According to PBE, SbFeO3 (#161) (sheared by +0.75% between the [11-20] and [0001] axes) has a theoretical smallest valence-to-conduction band gap at the same k-point of 1.058 eV.

According to PBE, dysprosium iron boride (Dy2Fe3B6) (#65) has a unit-cell parameter a of 7.550 Å, a b-axis lattice constant of 8.861 Å and a unit-cell edge length c of 3.504 Å.

At the PET-OMat-S (machine-learned potential) level, magnesium lead zinc sulfide (MgPbZn4S6) (#160) shows an E_f of -0.8 eV atom⁻¹.

At the r2SCAN level, potassium tantalum niobium oxide (K3TaNb2O9) (#38) shows a distance from potassium to the furthest atom in its first coordination sphere of 2.952 Å.

At the PBE level, gallium phosphide (GaP) (#205) shows a unit-cell parameter a of 6.745 Å, a mass density of 4.359 g/cm3, a mean nearest-neighbour (NN) spacing of 2.341 Å and a shortest Ga nearest-neighbor distance of 2.341 Å. In experiments on GaP (F-43m), the density is 4.129 g/cm³ (300 K).

According to PBE, ordered Hf0.75Zr0.25O2 (#12) ((001) in-plane biaxial strain of -1%) has a mean atomic volume of 13 Å³ per atom.

According to PET-OMat-S (machine-learned potential), MoGa4 intermetallic (#71) (under an applied pressure of 2 GPa) has a mean atomic volume of 17 Å³ per atom.

At the LDA level, BaPb2C2O6F2 (#166) ((10-10) in-plane biaxial strain of -2.25%) shows a theoretical band-gap energy of 3.9 eV.

According to PBE, lithium phosphide (Li3P) (#191) (remark: without LO-TO splitting) has a maximum zone-center phonon frequency (no LO-TO splitting) of 536 1/cm.

At the PBE level, ReO3-type WO3 ((001) in-plane biaxial strain of +0.5%) shows a theoretical band-gap energy of 0.6 eV. As measured, unstrained WO3 (P21/c) has a band gap of 2.68 eV (bulk).

According to HSE06@PBE, GaAl3N4 (Cm) has a theoretical smallest valence-to-conduction band gap at the same k-point of 4.855 eV. Experiment gives Al0.75Ga0.25N (alloy, wurtzite, P63mc) a band gap of 5.25 eV (film, 300 K, deep-UV photoluminescence).

At the HSE06@PBE level, GaBP2 (#160) (biaxially strained by +1.6% in the (0001) plane, cell otherwise fixed) shows a theoretical band-gap energy of 1.4 eV.